Sc2FeCuCo4C2 in I4/mmm (at 4 GPa) was studied in vdW-DF3-opt1, where its density of electronic states g(E) within roughly 0.2 eV on either side of the Fermi level equals 0.573 states/eV per atom. Within DFT (r2SCAN), Pd4Al3Ga in Im-3m is found to have a volumetric mass density of 8.385 g/cc, a mean nearest-neighbor separation of 2.646 Å, an a of 6.112 Å, a mean bond length at the Al site for 8-fold coordination of 2.646 Å and a mean bond length at the Ga site for 8-fold coordination of 2.646 Å. Hg5S2Te3 in R3m was studied in r2SCAN+D3(BJ), where its volume per atom equals 31 Å³ per atom. Within DFT (r2SCAN), Au₂AgPdIn₂ in #115 is found to have a volumetric mass density of 10.91 g/cc, a mean nearest-neighbor separation of 2.795 Å, an a of 4.086 Å, a lattice parameter c of 7.640 Å and a mean bond length between the Pd site and its 8 nearest neighbours of 2.841 Å. Zr2N2O in I4/mmm was studied in DFT (PBEsol), where its volume per atom equals 18 Å³ per atom. Within DFT (PBEsol), Cs₂RbWF₆ in #225 is found to have a lowest optical phonon frequency at Γ (imaginary shown as negative) of -99.46 cm^-1. Within r2SCAN+rVV10, hexagonal Ge₂Bi₂Te₅ in #164 is found to have a volume per atom of 31 Å³ per atom. Hf₃MoIr₂ in #65 was studied in mBEEF, where its density of electronic states g(E) within roughly 0.2 eV on either side of the Fermi level equals 0.389 states/eV per atom. Experimentally, YVO4 (I41/amd) has a volume of 13.28 Å³/atom (diffraction). scheelite-type YVO4 in I41/a was studied in PBEsol+U, where its volume per atom equals 12 Å³ per atom. VTaP2 in Pmc21 was studied in PET-MAD-S 1.6 (machine-learned potential), where its formation enthalpy equals -0.9 eV atom⁻¹. Within vdW-DF2, BeCdZn₂S₄ in #38 is found to have a hole effective mass (harmonic mean over directions) of 0.447 m₀. Within r2SCAN+D3(BJ), TlAlSSe in #6 (remark: without LO-TO splitting) is found to have a top zone-centre optical mode of 441 cm^-1. Within PET-OMAD-S (machine-learned potential), Ba₄SbSe₂Br in #139 is found to have a Hill shear modulus of 17.05 GPa, a VRH-averaged elastic modulus E of 43.20 GPa, a c11 of 77.87 GPa, a c12 of 9.69 GPa, a c13 of 8.87 GPa and a c33 of 67.88 GPa. Measurements on unstrained VB2 (P6/mmm) find a volume of 7.82 Å³/atom (diffraction). VB2 in R-3m (+0.8% uniaxial strain along [0001]) was studied in DFT (PBEsol), where its volume per atom equals 8 Å³ per atom. Hf₄CoPd in #123 was studied in hybrid DFT (HSE06), where its net magnetic moment μ equals 0.1 μB/atom. In₂AlBSb₄ in #38 was studied in PET-OMAD-S (machine-learned potential), where its volume per atom equals 28 Å³ per atom.